In4TeSe2S in P3m1
functional: PBE+D3(BJ)
shear modulus (Hill average): 14.52 GPa
Young's modulus (Hill average): 36.76 GPa
elastic constant C11: 59.50 GPa
elastic constant C12: 20.37 GPa
elastic constant C13: 13.45 GPa

CdCl2-type cobalt chloride in R$\bar{3}$m, #166
functional: r2SCAN+rVV10
shear modulus (Hill average): 14.52 GPa
Young's modulus (Hill average): 37.21 GPa
elastic constant C11: 82.49 GPa
elastic constant C12: 30.24 GPa
elastic constant C13: 10.15 GPa
elastic constant C33: 29.61 GPa

lithium indium telluride in P3m1, #156
functional: GGA-PBEsol
remark: doubtful
shear modulus (Hill average): 8.02 GPa
Young's modulus (Hill average): 21.71 GPa
elastic constant C11: 42.96 GPa
elastic constant C12: 26.49 GPa
elastic constant C13: 13.67 GPa
elastic constant C33: 33.79 GPa

LiMg$_{5}$O$_{3}$F$_{5}$ in R3m, #160
functional: SevenNet-0 (machine-learned potential)
shear modulus (Hill average): 40.21 GPa
Young's modulus (Hill average): 103.0 GPa
elastic constant C11: 147.6 GPa
elastic constant C12: 55.63 GPa
elastic constant C13: 40.75 GPa
elastic constant C33: 137.6 GPa

B1 aluminum arsenide
functional: PET-OMat-S (machine-learned potential)
shear modulus (Hill average): 38.80 GPa
Young's modulus (Hill average): 98.94 GPa
elastic constant C11: 148.1 GPa
elastic constant C12: 35.82 GPa
elastic constant C44: 30.19 GPa
observed: AlAs (F-43m): shear modulus = 42.4 GPa, Young's modulus = 116 GPa

SC16 GaAs in Pa-3
functional: PET-OMat-S+D3(BJ) (machine-learned potential)
shear modulus (Hill average): 39.17 GPa
Young's modulus (Hill average): 97.59 GPa
elastic constant C11: 116.7 GPa
elastic constant C12: 37.65 GPa
elastic constant C44: 38.92 GPa
Poisson's ratio (Hill average): 0.246
observed: GaAs (F-43m): shear modulus = 46.6 GPa, Young's modulus = 124 GPa, Poisson's ratio = 0.24

Li$_{2}$ScSbS$_{4}$ in C2/m, #12
functional: MACE-MPA-0 (machine-learned potential)
shear modulus (Hill average): 26.82 GPa
Young's modulus (Hill average): 68.17 GPa
Poisson's ratio (Hill average): 0.271
longitudinal speed of sound in a polycrystal: 5.083 km/s
transverse speed of sound in a polycrystal: 2.849 km/s
elastic Debye temperature: 351.3 K

B1 lead selenide
functional: MACE-MPA-0 (machine-learned potential)
shear modulus (Hill average): 22.02 GPa
Young's modulus (Hill average): 56.55 GPa
elastic constant C11: 97.29 GPa
elastic constant C12: 16.83 GPa
elastic constant C44: 14.36 GPa
Poisson's ratio (Hill average): 0.284
observed: shear modulus = 25.3 GPa (rock salt, ultrasonic sound velocity), Young's modulus = 65.2 GPa (300 K, ultrasonic pulse-echo), C11 = 124 GPa (cubic), C12 = 19.3 GPa (rock salt, 298 K), C44 = 15.91 GPa (298 K), Poisson's ratio = 0.27 (polycrystal)

cubic perovskite BaNbO3 in Pm-3m
functional: PET-OMat-S (machine-learned potential)
shear modulus (Hill average): 84.03 GPa
Young's modulus (Hill average): 214.6 GPa
elastic constant C11: 301.1 GPa
elastic constant C12: 89.63 GPa
elastic constant C44: 72.04 GPa
Poisson's ratio (Hill average): 0.277

Mn-Fe-Ni compound MnFe$_{2}$Ni$_{9}$ in P4/mmm, #123
functional: MACE-MPA-0 (machine-learned potential)
shear modulus (Hill average): 101.4 GPa
Young's modulus (Hill average): 260.6 GPa
elastic constant C11: 294.6 GPa
elastic constant C12: 154.2 GPa
elastic constant C13: 155.6 GPa
elastic constant C33: 293.1 GPa

Nb6PtPd in P4/mmm
functional: PET-OMat-S (machine-learned potential)
shear modulus (Hill average): 50.01 GPa
Young's modulus (Hill average): 137.6 GPa
elastic constant C11: 256.5 GPa
elastic constant C12: 136.6 GPa
elastic constant C13: 159.2 GPa
elastic constant C33: 231.1 GPa

Hg$_{2}$Zn$_{3}$S$_{4}$Se in R3m, #160
functional: PET-OMAD-S (machine-learned potential)
shear modulus (Hill average): 23.36 GPa
Young's modulus (Hill average): 62.54 GPa
elastic constant C11: 97.64 GPa
elastic constant C12: 45.51 GPa
elastic constant C13: 44.28 GPa
elastic constant C33: 120.2 GPa

AlInN2 in P4/mmm
functional: PET-MAD-S 1.6 (machine-learned potential)
shear modulus (Hill average): 144.9 GPa
Young's modulus (Hill average): 357.4 GPa
elastic constant C11: 454.8 GPa
elastic constant C12: 56.35 GPa
elastic constant C13: 160.2 GPa
elastic constant C33: 347.5 GPa

In2S2Te in I41md
functional: SevenNet-0 (machine-learned potential)
shear modulus (Hill average): 8.56 GPa
Young's modulus (Hill average): 21.30 GPa
elastic constant C11: 28.87 GPa
elastic constant C12: 3.97 GPa
elastic constant C13: 8.01 GPa
elastic constant C33: 27.43 GPa

HfSnGe$_{2}$O$_{8}$ in I$\bar{4}$, #82
functional: SevenNet-l3i5 (machine-learned potential)
shear modulus (Hill average): 63.97 GPa
Young's modulus (Hill average): 172.9 GPa
elastic constant C11: 361.3 GPa
elastic constant C12: 169.3 GPa
elastic constant C13: 125.4 GPa
elastic constant C33: 238.2 GPa

magnesium cadmium calcium telluride (Mg$_{2}$CdCaTe$_{4}$) in Cm, #8
functional: SevenNet-0 (machine-learned potential)
shear modulus (Hill average): 8.78 GPa
Young's modulus (Hill average): 24.32 GPa
Poisson's ratio (Hill average): 0.385
longitudinal speed of sound in a polycrystal: 3.447 km/s
transverse speed of sound in a polycrystal: 1.493 km/s
elastic Debye temperature: 150.0 K